Simulation summary

Formula, Symmetry, Case, lab value, Theory, Remark, Result
trigonal BiSnCuPd, #156, same cell size and shape as AuCuSnBi, -, rev-vdW-DF2, doubtful, average vF 8.363 10⁵ m/s
cubic Co, #225, -, volume = 11.13 Å³/atom (diffraction), r2SCAN meta-GGA, -, volume per atom 11 Å^3/atom
S, P3221, -, "S (Fddd): Young's modulus = 19.5 GPa; S (amorphous, glassy): Poisson's ratio = 0.379 (273 K)", DFT (PBE), doubtful: the cell is unstable against strain in DFT, isotropic Young's modulus in the Voigt–Reuss–Hill (VRH) scheme 10.29 GPa; Poisson's ratio νH in the Hill approximation 0.257
tetragonal CaH2GeO4, #122, external pressure of 3 GPa, -, HSE06@PBE, -, calculated E_gap 6.3 eV